Simulation summary

When intermetallic MnAu2Sn (space group Fm-3m) (+0.75% strain applied along the [111] axis) is calculated with DFT (PBEsol), the net spin moment is 1.04 μ_B/atom.
We ran SevenNet-l3i5 (machine-learned potential) on Fe2NiIrGe8 (iron nickel iridium germanide) (space group Immm) and found that its lowest zone-center optical phonon frequency (negative if imaginary) is -41.42 1/cm.
We ran DFT (LDA) on V2SnO6 (vanadium tin oxide) (space group P-31m) (opposite spins on successive (0001) layers) (remark: doubtful: it includes the strain energy of another functional's geometry) and found that its total energy referenced to the ferromagnetically initialised calculation is 3.87 meV per V atom.
When Mo2O2ICl7 (space group P1) is calculated with M06-SX, the calculated minimum vertical band gap is 1.519 eV.
We ran DFT (LDA) on TaRuGe (tantalum ruthenium germanide) (space group P-6m2) and found that its density of states within about 0.2 eV of the Fermi energy is 0.475 states/eV per atom and its mean Fermi velocity ⟨vF⟩ is 6.088 10⁵ m/s.
When PbFCl-type GdOCl (+1.5% strain applied along the [001] axis) is calculated with GAM, the volume per atom is 18.6 Å^3/atom.
We ran hybrid DFT (HSE06) on ScTaCoSi2 (scandium tantalum cobalt silicide) (space group C2/m) (pressurized to 8 GPa) and found that its calculated band gap is 0.00 eV.
We ran OFR2 on intermetallic Pd2AuAgSn4 (space group P-3m1) (+1% strain applied along the [0001] axis) and found that its density of states within about 0.2 eV of the Fermi energy is 0.359 states/eV per atom and its uniaxial tensile stress (negative in compression) is 0.884 GPa.
In experiments on unstrained WAlO4 (C2/m), the volume is 9.78 Å³/atom (diffraction). When WAlO4 (tungsten aluminum oxide) (space group C2/m) ((001) plane strained biaxially by +1.2%) is calculated with MACE-MPA-0+D3(BJ) (machine-learned potential) (remark: doubtful), the volume per atom is 10.6 Å^3/atom.
When intermetallic W2Co3Ni3 (space group R32) (+2.25% biaxial (0001) strain at constant perpendicular cell length) is calculated with MACE-MPA-0 (machine-learned potential), the strain energy Es is 22.13 meV per atom and the mean in-plane stress σ∥ (positive = tensile) is 12.37 GPa.
When intermetallic CoPd3Pt3 (space group R3m) (ferromagnetic order) is calculated with DFT (PBEsol), the volume per atom is 14.3 Å^3/atom.
We ran SevenNet-l3i5 (machine-learned potential) on intermetallic MnIr7 (space group I4/mmm) and found that its formation enthalpy is -0.09 eV atom⁻¹.
When R-Nb2O5 ((100) plane strained biaxially by +1.5%) is calculated with DFT (PBEsol), the harmonic average of the effective mass of holes over crystal directions is 2.000 m0, the strain energy Es is 4.295 meV per atom and the mean in-plane stress σ∥ (positive = tensile) is 3.187 GPa.
When CaY2Au2AgIn3 (space group Amm2) is calculated with DFT (PBEsol), the density of states within about 0.4 eV of the Fermi energy is 0.461 states/eV per atom.
We ran hybrid DFT (HSE06) on intermetallic Ti2NbSn (space group P4_2/mmc) (cell parameters taken from Ti2VSn) and found that its density of states within about 0.4 eV of the Fermi energy is 1.105 states/eV per atom.
We ran CHGNet 0.3.0 (machine-learned potential) on Sr2ZrPt3Sb4 (strontium zirconium platinum antimonide) (space group P-4m2) ((001) plane strained biaxially by -2.4%) (remark: doubtful: it relaxed to a cell whose proportions differ from the given one's by over 8%) and found that its volume per atom is 24.0 Å^3/atom.
We ran DFT (r2SCAN) on FeZnSn2O6 (iron zinc tin oxide) (space group R3) and found that its volume per atom is 11.6 Å^3/atom.
When Pt3Ni3GeSi2 (space group I-4m2) (pressurized to 4 GPa) is calculated with MACE-MPA-0 (machine-learned potential), the volume per atom is 14.3 Å^3/atom.
We ran SCAN on LaRuPbSi (space group P21/m) and found that its density of states within about 0.2 eV of the Fermi energy is 0.369 states/eV per atom.
Experiment gives C16H10HgN4O2 (P-1) at ambient pressure a volume of 10.44 Å³/atom (85 K, diffraction). We ran r2SCAN+D3(BJ) on C16H10HgN4O2 (space group P-1) (pressurized to 4.5 GPa) and found that its volume per atom is 8.7 Å^3/atom.
We ran DFT (PBEsol) on intermetallic LaY3Zn3Ga (space group R-3m) (R-3m ordering, 25% unlike pairs) and found that its density of states within about 0.4 eV of the Fermi energy is 0.843 states/eV per atom and its energy relative to the R3m ordering with 50% unlike pairs is -3.209 meV per atom.
As measured, C18H10Br2N2O4 (P21/c) has a volume of 11.87 Å³/atom (293 K, diffraction). When C18H10Br2N2O4 (space group P2_1/c) is calculated with vdW-DF-cx, the volume per atom is 11.1 Å^3/atom.
We ran PET-MAD-S 1.6 (machine-learned potential) on ordered SnAs0.5P0.5 (space group Amm2) and found that its Voigt–Reuss–Hill shear modulus is 34.34 GPa, its Young's modulus (Voigt–Reuss–Hill average) is 86.90 GPa, its Hill-averaged Poisson ratio is 0.265, its longitudinal sound velocity vl (polycrystalline) is 4.223 km s⁻¹, its transverse wave speed cT in a polycrystalline solid is 2.387 km s⁻¹ and its θD^el is 275.4 K.
We ran PBEsol+D3(BJ)+SOC on SiTe2 (space group I4/mcm) (remark: doubtful: the gap is so narrow that the bands may be inverted) and found that its effective mass of electrons is 0.44 m0.
When BaAl2O4 (barium aluminum oxide) (space group P6_322) ((0001) plane strained biaxially by +2.4%) is calculated with hybrid DFT (HSE06), the strain component in the direction normal to (0001) is -0.964 %.
We ran r2SCAN+SOC on Ti3TaTl2C2 (titanium tantalum thallium carbide) (space group P3m1) (pressurized to 4.5 GPa) and found that its calculated band gap is 0.00 eV.
We ran WC on FePd4Ni4 (space group I4/mmm) and found that its net spin moment is 0.78 μ_B/atom.
When Rh5GaP (space group P4/mmm) is calculated with hybrid DFT (HSE06), the calculated band gap is 0.00 eV.
We ran GAM on Pb2CSn (space group Ama2) ((001) plane strained biaxially by +1.5%) and found that its density of states within about 0.2 eV of the Fermi energy is 0.333 states/eV per atom.
We ran MACE-MPA-0 (machine-learned potential) on ZrVFe2Ir2Ga2 (space group P-4m2) and found that its formation enthalpy is -0.41 eV atom⁻¹.
When MgTi3Ru4 (space group R-3m) (on the lattice of MgTi3Fe4) is calculated with vdW-DF-C09, the density of states within about 0.2 eV of the Fermi energy is 0.667 states/eV per atom.
We ran DFT (r2SCAN) on zinc-blende BeS (space group F-43m) ((111) plane strained biaxially by -0.75%) and found that its volume per atom is 14.3 Å^3/atom.